CeCuSi (P63/mmc): theory against experiment

Lattice constant c: calculated: GGA-PBEsol 7.869 Å | experiment: 7.988 Å (polycrystal, powder X-ray diffraction)
Volume: calculated: PBEsol+U 19.07 Å³/atom; MACE-MPA-0 (machine-learned potential) 19.87 Å³/atom; GGA-PBE 19.95 Å³/atom; r²SCAN 20.49 Å³/atom; GGA-PBEsol 19.05 Å³/atom; HSE 20.97 Å³/atom | experiment: 20.44 Å³/atom (diffraction)
Net moment: calculated: PBEsol+U 0.285 μB/atom; AM05+SOC 0.274 μB/atom; r²SCAN 0.331 μB/atom; GGA-PBE 0.32 μB/atom; TASK 0.338 μB/atom; optB88-vdW 0.321 μB/atom; GGA-PBEsol 0.297 μB/atom; HSE 0.342 μB/atom; LDA 0.251 μB/atom; LDA+U+SOC 0.223 μB/atom | experiment: 0.4 μB/atom (roughly, extrapolated to zero field, at 4.2 K, by high-field magnetisation, on a powder)
Lattice constant a: calculated: GGA-PBEsol 4.087 Å | experiment: 4.238 Å (polycrystal, powder X-ray diffraction); 4.219 Å (diffraction)